Computed values

Compound; Space group; Case; Method; Remark; Result; lab value
ScZn₂Se₃F; P6̄m2; -; PET-MAD-S 1.6 (machine-learned potential); without LO-TO splitting; highest zone-center phonon 331 cm-1; -
K3TaNb2O9; Cmmm; +1% uniaxial strain along [010]; DFT (PBEsol); -; volume 13 Å³/atom; -
Ni₂Pt₂GeSi₃; Pm; P = 7.5 GPa; DFT (PBEsol); -; "lattice constant a 5.790 Å; lattice constant b 3.461 Å; lattice constant c 10.57 Å; density 10.42 g/cm³; mean distance to the nearest neighbour 2.330 Å; shortest distance from Ni to its first shell of neighbours 2.244 Å"; -
GeSi₂N₄; Pm; uniaxial [010] strain of +1.5%; HSE06@PBE; -; calculated smallest direct gap 5.005 eV; -
Ga₄AlAs₄Sb; Imm2; ε = -3.6% along [001], all other strain components zero; PBE0; -; calculated smallest direct gap 1.530 eV; -
GaPO₄; I4̄; -; r2SCAN meta-GGA; -; "density 3.049 g/cm³; mean distance to the nearest neighbour 1.580 Å; lattice constant a 4.914 Å; lattice constant c 7.430 Å; mean distance from the Ga site to its 4 nearest neighbours 1.826 Å"; GaPO4 (trigonal, P3121): density = 3.567 g/cm³
NaCl-type LiH; -; uniaxial [110] strain of -1.5%; DFT-LDA; without LO-TO splitting; highest zone-center phonon 693 cm-1; unstrained LiH (Fm-3m): highest zone-centre phonon = 592.4 cm⁻¹
Ca₂TiSnO₆; Pmm2; -; GW (G₀W₀@PBE); -; calculated smallest direct gap 5.059 eV; -
BaAl₂B₂O₇; R32; +3% (0001) biaxial strain, out-of-plane dimension fixed; DFT (PBEsol); -; "lowest optical phonon at the zone centre (negative if imaginary) 64.16 cm⁻¹; mean electronic relative permittivity 2.515; long-wavelength refractive index (mean over directions) 1.586; birefringence (extraordinary less ordinary index) -0.100"; unstrained BaAl2B2O7 (R32): electronic permittivity = 2.3 (along c, square of the refractive index at the longest measured wavelength)
Cd₃Se₂Te; P3m1; ordered P3m1 structure with 17% unlike-atom pairs; DFT (PBEsol); -; formation energy -0.5 eV/atom; -
Ni₈CN; P4/mmm; spins antiparallel between neighbouring (100) planes; DFT (PBE); doubtful; magnetic moment 0.2 μB/atom; -
cubic Laves phase LuAl2; Fd-3m; on the lattice of ScAl2; DFT (PBE); -; "mean distance to the nearest neighbour 2.837 Å; mean distance from the Lu site to its 16 nearest neighbours 3.180 Å"; -
Fe4CoPt5; P4/mmm; -1.5% uniaxial strain along [100]; DFT (PBEsol); -; magnetic moment 1.5 μB/atom; -
α-CsPbCl₃; -; -; HSE06@PBE; -; calculated smallest direct gap 2.919 eV; -
GeTe; P6₃/mmc; -; DFT-LDA; doubtful: it includes the strain energy of another functional's geometry; energy relative to the rocksalt structure 62.42 meV/atom; -
SrCaZr₂O₆; Imm2; -; DFT-LDA; -; formation energy -3.7 eV/atom; -
Be2YN2Cl; P-6m2; +0.8% biaxial strain in the (0001) plane; DFT (PBEsol); -; calculated smallest direct gap 1.679 eV; -
SiGe; Pm; -; SevenNet-l3i5 (machine-learned potential); -; formation energy 0.0 eV/atom; -
HfZrH₄; Fd3̄m; -; r2SCAN meta-GGA; -; volume 9 Å³/atom; -
TaNbN₂; Imm2; -; PET-MAD-S 1.6 (machine-learned potential); without LO-TO splitting; highest zone-center phonon 624 cm-1; -
W₃Mo₄; Fmmm; +1.6% (001) biaxial strain, out-of-plane dimension fixed; DFT (PBE); -; "density of states within about 0.2 eV of the Fermi level 0.578 states/eV per atom; energy relative to the unstrained cell 15.17 meV/atom; mean in-plane stress, positive in tension 9.466 GPa"; -
wurtzite MgO; P6₃mc; (0001) in-plane biaxial strain of +0.75%; DFT (PBE); -; strain normal to the (0001) plane -1.111 %; -
RbYCdN2; P222; -1.2% biaxial strain in the (100) plane; vdW-DF; -; calculated band gap 0.4 eV; -
β-tridymite SiO₂; P6₃/mmc; +2% (0001) biaxial strain, out-of-plane dimension fixed; DFT (PBEsol); doubtful; hole mass (harmonic mean over directions) 1.508 m_e; -
Ga2SeS; -; sheet, -1% biaxial strain in its plane; DFT (PBE); -; calculated smallest direct gap 2.441 eV; -
PtCu₂; P3̄m1; -; LDA (VWN); -; "density of states within about 0.2 eV of the Fermi level 0.377 states/eV per atom; mean Fermi velocity 7.919 10⁵ m/s"; -
Ca₃Al₂N₄; C2/c; uniaxial [001] strain of +2%; PET-OMat-S (machine-learned potential); -; "energy relative to the unstrained cell 2.307 meV/atom; uniaxial stress, positive in tension 2.682 GPa"; -
RbYHf₂O₆; P4/mmm; -; MACE-MPA-0 (machine-learned potential); without LO-TO splitting; highest zone-center phonon 817 cm-1; -
Dy₂Sm₂Mn₁₃C₄; Cmmm; -; DFT (PBE); -; formation energy 0.1 eV/atom; -
wurtzite MgTe; -; (101̄0) in-plane biaxial strain of +1.5%; RPBE; -; volume 36 Å³/atom; unstrained MgTe (P63mc): volume = 32.42 Å³/atom (diffraction)
VWN2; R-3m; on the lattice of TiWN2; PW91; -; magnetic moment 0.3 μB/atom; -
Cs₂PbSnCl₆; P4/mmm; -; MACE-MPA-0 (machine-learned potential); -; lowest optical phonon at the zone centre (negative if imaginary) -84.67 cm⁻¹; -